C2H18MgN2O12S2 (P-1): calculated and measured properties

### Volume
| source | value | notes |
|---|---|---|
| r2SCAN+rVV10 | 8.22 Å³/atom | calculated |
| experiment | 8.56 Å³/atom | 293 K, diffraction |